DFT results

| Compound | Symmetry | System | Method | Remark | Result | measured |
|---|---|---|---|---|---|---|
| ordered InSb0.8As0.2 | R3m | +1.5% uniaxial strain along [0001] | DFT-PBEsol | - | density of states within about 0.2 eV of the Fermi level 0.034 states/eV per atom; energy relative to the unstrained cell 1.581 meV/atom; uniaxial stress, positive in tension 1.047 GPa | - |
| Li2VNbO6 | Fm-3m | - | vdW-DF | doubtful: it includes the strain energy of another functional's geometry | formation energy -2.46 eV/atom | - |
| delafossite CuN2Ta | - | -0.8% biaxial strain in the (10-10) plane | DFT-r2SCAN | - | strain normal to the (10-10) plane 0.473 % | - |
| N2SiZn | P-6m2 | - | PET-OMAD-S (machine-learned potential) | - | volume 10.0 Å³/atom | - |
| HfO2 | P42/nmc | +1.5% biaxial strain in the (001) plane | DFT (LDA) | - | static dielectric constant 88.5 | unstrained HfO2 (phase not stated): static permittivity = 25 (298 K) |
| ordered Sn0.5Ge0.5Pb2 | P3m1 | at 1 GPa | DFT-r2SCAN | - | change in volume -2.709 % | - |
| HfO4Sn | P-3m1 | - | DFT-PBE | - | computed band gap 2.22 eV | - |
| Sn2Si3CGe4 | R3m | at 6 GPa | rev-vdW-DF2 | - | density of states within about 0.2 eV of the Fermi level 0.160 states/eV per atom | - |
| AlCo3 | P-6m2 | on the lattice of FeCo3 | DFT-r2SCAN | - | density of states within about 0.2 eV of the Fermi level 0.674 states/eV per atom; mean Fermi velocity 3.295 10⁵ m/s; spin polarisation near the Fermi level -45.50 %; largest spin moment on one atom 1.919 μB | - |
| T1-phase NaNbO3 | Cmcm | -4.5% biaxial strain in the (001) plane | DFT-PBE | - | computed band gap 1.77 eV | unstrained NaNbO3 (Pbcm): band gap = 3.4 eV (approximate typical value) |
| zinc-blende BP | F-43m | -1.5% uniaxial strain along [111] | DFT-PBEsol | - | lattice constant a 4.503 Å; density 3.040 g/cm³; mean distance to the nearest neighbour 1.937 Å; shortest distance from P to its first shell of neighbours 1.937 Å; longest distance from P to its first shell of neighbours 1.954 Å; mean transverse strain 0.149 % | unstrained BP (cubic, F-43m): density = 2.9 g/cm³ (298 K); unstrained BP (zincblende, F-43m): a = 4.538 Å (298 K) |
| H6KLaMg | P3m1 | - | DFT-r2SCAN | doubtful | mean electron effective mass 1.15 m_e | - |
| C6Cr2Ta3W | P3 | - | DFT (LDA) | doubtful: it includes the strain energy of another functional's geometry | formation energy 0.06 eV/atom | - |
| AlInZn | P4mm | - | revTPSS | doubtful: it includes the strain energy of another functional's geometry | formation energy 0.16 eV/atom | - |
| CaO6PbTiZr | F-43m | - | DFT-PBE | - | mean electron effective mass 0.67 m_e | - |
| CN5Nb2Zr4 | P-3m1 | - | DFT (LDA) | doubtful: it includes the strain energy of another functional's geometry | formation energy -1.69 eV/atom | - |
| AlGa2InO6 | R3 | -1.5% uniaxial strain along [1-100] | DFT-PBE | - | energy relative to the unstrained cell 1.928 meV/atom; uniaxial stress, positive in tension -3.770 GPa | - |
| CNNaO | R3m | - | PBE0 | - | computed band gap 6.60 eV | - |
| Cd3STe2 | P3m1 | - | DFT-PBEsol | - | lattice constant a 4.420 Å; lattice constant c 10.85 Å; density 5.649 g/cm³; mean distance to the nearest neighbour 2.658 Å | - |
| bcc Mo | - | - | EAM (force field) | - | volume 15.6 Å³/atom | volume = 15.57 Å³/atom (diffraction) |
| CsSb2Se6 | Fd-3m | at 1.5 GPa | DFT (LDA) | - | computed band gap 0.00 eV | - |
| Br3Cs2F3Pt | Fmm2 | - | DFT-r2SCAN | - | density 4.782 g/cm³; mean distance to the nearest neighbour 2.468 Å; lattice constant b 10.68 Å; lattice constant c 10.42 Å; mean distance from the Br site to its first shell of neighbours 2.456 Å | - |
| HfTe2 | P-3m1 | - | optB88-vdW | - | lowest optical phonon at the zone centre (negative if imaginary) 95.52 cm⁻¹ | - |
| simple cubic Bi | Pm-3m | - | DFT-PBEsol | - | density of states within about 0.2 eV of the Fermi level 0.550 states/eV per atom; mean Fermi velocity 17.01 10⁵ m/s; shear modulus (Hill average) 17.56 GPa; Young's modulus (Hill average) 47.46 GPa; elastic constant C11 136.6 GPa; elastic constant C12 11.36 GPa | Bi (R-3m): shear modulus = 12 GPa, Young's modulus = 32 GPa (in tension) |
| HfO8SnZn4 | P2/m | on the lattice of Cd4HfSnO8 | SCAN | - | mean electron effective mass 0.23 m_e | - |
| CIn2O3 | P63/mcm | - | rSCAN | - | formation energy -1.06 eV/atom | - |
| FeMnNi2 | P3m1 | on the lattice of FePtNi2 | DFT-r2SCAN | - | density of states within about 0.2 eV of the Fermi level 0.722 states/eV per atom; mean Fermi velocity 3.463 10⁵ m/s; spin polarisation near the Fermi level -56.97 %; largest spin moment on one atom 3.642 μB | - |
| LaLu2O6Y | P4/mmm | at 1.5 GPa | BLYP | - | volume 15.4 Å³/atom | - |
| GaAlP2 | R3m | -3% biaxial strain in the (0001) plane | DFT-PBE | - | strain normal to the (0001) plane 1.106 % | - |
| BiO8V2Y | I-4m2 | +3% biaxial strain in the (110) plane | DFT-HSE06 | - | computed smallest direct gap 4.259 eV | unstrained Bi0.5Y0.5VO4 (alloy, I41/amd): band gap = 2.7 eV (diffuse reflectance onset) |
| Ga4TeSe3 | P-3m1 | P-3m1 order with 0% unlike pairs | r²SCAN+D4 | doubtful: it includes the strain energy of another functional's geometry | energy relative to the P-3m1 order with 17% unlike pairs -0.144 meV/atom | - |
| DyCuNiSb2 | P4/nmm | - | DFT-PBE | - | formation energy -0.46 eV/atom | - |